Calculated properties

crystal; symmetry; system; measured; functional; remark; result
TeAsBr; P21/m, monoclinic; -; -; rev-vdW-DF2; -; lowest optical phonon at the zone centre (negative if imaginary) 53.40 cm⁻¹
Ru2CoPt4Ag; P4/mmm, tetragonal; -; -; DFT-HSE06; -; computed band gap 0.00 eV
cubic RbCdF3; Pm-3m; -; -; r2SCAN+rVV10; -; formation energy -2.74 eV per atom
HfMn4Zn; F-43m, cubic; -; -; DFT-PBEsol; -; formation energy -0.11 eV per atom
Fe5Zn2Si; Cmmm, orthorhombic; -; -; PET-OMat-S (machine-learned potential); not the ground state; elastic Debye temperature 354.1 K
PtNiAl2; Pm-3m; -; -; PET-OMat-S (machine-learned potential); -; volume 13.4 Å³ per atom
AgAuZnSiS4; I-4, tetragonal; +2% biaxial strain in the (001) plane; -; DFT-PBEsol; doubtful; hole mass (harmonic mean over directions) 0.325 m_e
FeGaI6; Cm, monoclinic; at 0.5 GPa; -; r2SCAN+D3(BJ); -; volume 41.1 Å³ per atom
Rb2ZnH4; I4/mmm; -; -; DFT-PBEsol; -; bulk modulus 20 GPa
VCu3; Fm-3m, cubic; -; -; DFT-r2SCAN; -; volume 11.9 Å³ per atom
Cs3VTe4; I-43m, cubic; -; -; DFT-HSE06; -; volume 48.5 Å³ per atom
Ge7Si6C; R3m; at 4 GPa; -; DFT-r2SCAN; -; density of states within about 0.4 eV of the Fermi level 0.060 states/eV per atom
Mn3Co4; I4/mmm, tetragonal; -; -; MACE-MPA-0 (machine-learned potential); -; formation energy 0.01 eV per atom
C18H12N2Te2; C2; -; -; r2SCAN+D3(BJ); -; volume 11.3 Å³ per atom
Ca3SiO; Imma, orthorhombic; -2% uniaxial strain along [100]; -; MACE-MPA-0+D3(BJ) (machine-learned potential); -; "energy relative to the unstrained cell 3.078 meV/atom; uniaxial stress, positive in tension -2.418 GPa"
RbLiCrO4; P63; -; -; DFT-HSE06; -; computed band gap 4.56 eV
IrO3; R-3c, rhombohedral; -2% biaxial strain in the (11-20) plane; -; MACE-MPA-0 (machine-learned potential); -; "energy relative to the unstrained cell 6.937 meV/atom; mean in-plane stress, positive in tension -5.038 GPa"
CrIrTe; Cmcm, orthorhombic; at 4 GPa; -; rVV10; -; computed band gap 0.00 eV
SrHfO3; P4mm, tetragonal; -; -; DFT (LDA); doubtful: it includes the strain energy of another functional's geometry; energy relative to the Pm-3m structure -0.65 meV/atom
Sr4As2ClBr; P-1; P-1 order; -; DFT-PBEsol; doubtful: it relaxed to a cell whose proportions differ from the given one's by over 8%; electron effective mass 0.41 electron masses
Ti2FePtCo2Al2; P-4m2; -; -; MS-B86bl; -; "density of states within about 0.2 eV of the Fermi level 0.346 states/eV per atom; spin polarisation near the Fermi level 99.84 %; largest spin moment on one atom 1.215 μB"
InHf5N4; C2/m; -; -; PET-OMat-S (machine-learned potential); -; "shear modulus (Hill average) 66.14 GPa; Young's modulus (Hill average) 176.2 GPa; Poisson's ratio (Hill average) 0.332; longitudinal speed of sound in a polycrystal 4.624 km/s; transverse speed of sound in a polycrystal 2.318 km/s; elastic Debye temperature 318.6 K"
MgCdTe2; Amm2, orthorhombic; -; -; revM11; -; "computed smallest direct gap 6.282 eV; median energy of the optical transitions 9.764 eV"
C14H22CuN4; P-1, triclinic; at 1 GPa; -; rVV10; "doubtful: the cell isn't fully relaxed; without LO-TO splitting"; highest zone-center phonon 3411 cm⁻¹
Ga3Al5PAs7; R3m; -; -; PET-OMat-S (machine-learned potential); -; volume 23.3 Å³ per atom
Cu2ZnGeS4; Ama2, orthorhombic; -; Cu2ZnGeS4 (Pmn21): smallest direct gap = 2.38 eV (300 K, electrolyte electroreflectance); M06; -; "computed smallest direct gap 2.291 eV; median energy of the optical transitions 7.150 eV"
Hf3AlN; Cmcm, orthorhombic; -; Hf3AlN (phase not stated): shear modulus = 100 GPa (ceramic), Young's modulus = 246 GPa (ceramic); DFT-r2SCAN; -; "density of states within about 0.2 eV of the Fermi level 0.449 states/eV per atom; shear modulus (Hill average) 107.8 GPa; Young's modulus (Hill average) 264.9 GPa; Poisson's ratio (Hill average) 0.229; longitudinal speed of sound in a polycrystal 5.157 km/s; transverse speed of sound in a polycrystal 3.059 km/s"
Cd3Zn2Se4Te; R3m, rhombohedral; -; -; HISS+SOC; -; volume 27.3 Å³ per atom
NbMo2Se4Te2; P3m1, trigonal; -; -; r2SCAN+rVV10; -; density of states within about 0.2 eV of the Fermi level 0.451 states/eV per atom
CeSeF; P4/nmm, tetragonal; -; -; vdW-DF2; -; volume 21.7 Å³ per atom
BiCrCl6; C2, monoclinic; on the lattice of BiCrBr6; -; DFT (LDA); doubtful; hole mass (harmonic mean over directions) 6.668 m_e
Cs2FeSe2; Ibam; -; -; DFT-PBEsol; doubtful; hole mass (harmonic mean over directions) 1.393 m_e